First-principles data

With SevenNet-l3i5 (machine-learned potential), we obtain for ZrHfSr2N4 (C2/m) a formation energy of -1.38 eV/atom. Calculations on Al5CuMoTa (P4/mmm) (-1% biaxial strain in the (001) plane) with DFT (r2SCAN) yield a volume of 14.7 Å³/atom. Measurements on LaTaO4 (Cmc21) find a volume of 13.70 Å³/atom (diffraction). With DFT (PBEsol), we obtain for lanthanum tantalate (LaTaO4) (Cmmm) a volume of 14.6 Å³/atom. With PET-OMat-S (machine-learned potential), we obtain for Al3Ga2N2As3 (Cm) a volume of 17.8 Å³/atom. Experimentally, unstrained HfO2 (P21/c) has a volume of 11.53 Å³/atom (diffraction). Calculations on monoclinic hafnia (P21/c) (-3% uniaxial strain along [100]) with DFT (PBE) yield a volume of 11.6 Å³/atom. With DFT-LDA, we obtain for Ga3InP4 (Cm) (+2.4% biaxial strain in the (100) plane) an electron effective mass of 0.10 m_e. Experiment gives GaAlO3 (alloy, R-3c) a band gap of 6.45 eV (film, XPS energy-loss onset). With PBE0@PBE, we obtain for GaAlO3 (Cm) (at 6 GPa) a theoretical smallest direct gap of 6.193 eV. With BLYP, we obtain for cubic potassium fluorosilicate (Fm-3m) (+0.8% uniaxial strain along [001]) an electron effective mass of 0.55 m_e. With DFT (PBE), we obtain for Ge2SbAuO5 (P3m1) a theoretical band gap of 0.00 eV. Calculations on SiSeBr2 (C2/m) with rSCAN yield a density of states within about 0.2 eV of the Fermi level of 0.235 states/eV per atom. Calculations on HgIr4Zr (F-43m) with PET-OMat-S (machine-learned potential) yield a lowest optical phonon at the zone centre (negative if imaginary) of -72.46 cm⁻¹. With DFT (r2SCAN), we obtain for TiAlSrLaO6 (F-43m) a theoretical smallest direct gap of 3.370 eV. With hybrid DFT (HSE06), we obtain for Eu3CoO4 (Pm-3m) a largest spin moment on one atom of 6.527 μB. Calculations on TiCoRuSi6 (Imm2) with SevenNet-l3i5 (machine-learned potential) yield a shear modulus (Hill average) of 56.59 GPa, a Young's modulus (Hill average) of 149.9 GPa, a Poisson's ratio (Hill average) of 0.324, a longitudinal speed of sound in a polycrystal of 6.762 km/s, a transverse speed of sound in a polycrystal of 3.448 km/s and an elastic Debye temperature of 470.7 K. With DFT (PBEsol), we obtain for Co3BeO4 (I-42m) (remark: not the ground state; doubtful) a volume of 9.4 Å³/atom. Calculations on a free-standing 2D crystal of GeTaVS6 (on the lattice of SnTaVS6) with DFT (PBEsol) yield an ionization potential of 5.72 eV.